Calculated properties

With PET-OMat-S (machine-learned potential), we obtain for Ta2Ir5Co (Amm2) ((001)-plane biaxial strain: +1%) a volume of 14.9 Å³/atom.

Experiment gives YSb (Fm-3m) a volume of 29.28 Å³/atom (diffraction). Calculations on rock-salt YSb (Fm-3m) with GGA-PBEsol yield a volume of 28.6 Å³/atom.

With GGA-PBEsol, we obtain for CsRb2TcO4 (I-42m) (remark: doubtful: the cells may be in different spin or electronic states, so their differences needn't come from the stated change) a volume of 21.3 Å³/atom.

Calculations on CuCd2GaS4 (I-42m) (uniaxially strained by -1% along [001]) with HSE yield a volume of 22.1 Å³/atom.

With r²SCAN+rVV10, we obtain for Fe2Pt3Ni7 (C2/m) a volume of 12.0 Å³/atom.

Calculations on C6H5FN2 (P-1) (at a pressure of 1.5 GPa) with r²SCAN+D4 yield a volume of 9.2 Å³/atom.

With GGA-PBEsol, we obtain for Sn3Sb4 (P-43m) (at 2 GPa) a volume of 31.8 Å³/atom.

With HSE, we obtain for Zr3TiC2Sn2 (P3m1) (+1.2% uniaxial strain along [11-20]) a volume of 17.2 Å³/atom.

Calculations on Bi6O8Se (R-3) with GGA-PBEsol yield a volume of 18.2 Å³/atom.

As measured, Bi2GeTe4 (R-3m) has a volume of 29.61 Å³/atom (diffraction). Calculations on Bi2GeTe4 (I-4m2) with r²SCAN yield a volume of 33.6 Å³/atom.

Calculations on Sr2LuInTe4 (P2/m) (P2/m ordering, 46% unlike pairs) with r²SCAN yield a volume of 34.9 Å³/atom.

With r²SCAN+D3(BJ), we obtain for Ca2PbCl6 (P-31m) ((0001)-plane biaxial strain: -1.5%) a volume of 28.3 Å³/atom.